ZrSc3Ag4Ga4 in C2/m
functional: HISS
average volume per atom: 18.6 Å3/atom

Hf3Sn in Pm-3n
functional: mBEEF
average volume per atom: 20.9 Å3/atom

Y4Au3Li in P4/mmm, -1.2% (001) biaxial strain
functional: PBEsol
average volume per atom: 22.7 Å3/atom

CuAl in P42/mmc
functional: optPBE-vdW
average volume per atom: 13.9 Å3/atom
observed: CuAl (C2/m): volume 14.03 Å³/atom (diffraction)

Na3TaS2Se2 in Fmm2
functional: PET-OMAD-S (machine-learned potential)
average volume per atom: 24.0 Å3/atom

TaNbP2 in Pmm2
functional: HSE06
average volume per atom: 15.6 Å3/atom

ordered GaSe0.75S0.25 in Cm
functional: rVV10
average volume per atom: 24.8 Å3/atom

Ca3Ga2O6 in I4/mmm, at 6 GPa
functional: MS-PBEl
average volume per atom: 12.1 Å3/atom